{"compound": "Cu3Pt2Rh2", "space_group": "C2/m, monoclinic", "method": "PET-OMat-S (machine-learned potential)", "volume [Å³/atom]": 14}
{"compound": "CrN6VZr4", "space_group": "C2/m, monoclinic", "method": "PBEsol", "volume [Å³/atom]": 11}
{"compound": "FeNi3", "space_group": "I4/mmm, tetragonal", "lab value": "FeNi3 (Pm-3m): volume = 11.14 Å³/atom (diffraction)", "method": "CHGNet 0.3.0 (machine-learned potential)", "volume [Å³/atom]": 11}
{"compound": "Al6CoCu2Ir", "space_group": "P3m1, trigonal", "method": "r2SCAN", "volume [Å³/atom]": 15}
{"compound": "C3LuNY7", "space_group": "R3m, rhombohedral", "system": "under 1.5 GPa", "method": "r2SCAN+SOC", "volume [Å³/atom]": 22}
{"compound": "NiPtBi3", "space_group": "P21/m", "system": "at 6 GPa", "method": "r2SCAN", "volume [Å³/atom]": 22}
{"compound": "LaSb (lanthanum antimonide)", "space_group": "P4/mmm, tetragonal", "lab value": "LaSb (Fm-3m): volume = 34.35 Å³/atom (diffraction)", "method": "PBEsol", "volume [Å³/atom]": 30}
{"compound": "AuGa4Sb", "space_group": "R-3m, rhombohedral", "method": "PET-MAD-S 1.6 (machine-learned potential)", "volume [Å³/atom]": 22}
{"compound": "Ca2IrLa", "space_group": "Cmcm, orthorhombic", "method": "r2SCAN", "volume [Å³/atom]": 32}
{"compound": "AsB5InSb5", "space_group": "P3m1, trigonal", "method": "OFR2", "volume [Å³/atom]": 20}
{"compound": "Al2InPo4Tl", "space_group": "P4/nbm, tetragonal", "method": "HSE06", "volume [Å³/atom]": 33}
{"compound": "delta′-dititanium nitride", "system": "under uniaxial strain of +2.4% in the [001] direction", "lab value": "unstrained Ti2N (I41/amd): volume = 12.58 Å³/atom (diffraction)", "method": "r2SCAN", "volume [Å³/atom]": 13}
{"compound": "P4Pb2SiSn", "space_group": "I-4, tetragonal", "method": "PET-MAD-S 1.6 (machine-learned potential)", "volume [Å³/atom]": 25}
{"compound": "MoO8WZr", "space_group": "Cm, monoclinic", "system": "under uniaxial strain of -1.5% in the [010] direction", "method": "PBEsol", "volume [Å³/atom]": 17}
{"compound": "La2MgO6Zr", "space_group": "R-3, rhombohedral", "system": "+1% isotropic strain within the (0001) plane", "method": "MACE-MPA-0 (machine-learned potential)", "volume [Å³/atom]": 14}
{"compound": "ScPS4 (scandium thiophosphate)", "space_group": "P-1, triclinic", "system": "-2.25% isotropic strain within the (001) plane", "method": "PET-OMAD-S+D3(BJ) (machine-learned potential)", "volume [Å³/atom]": 19}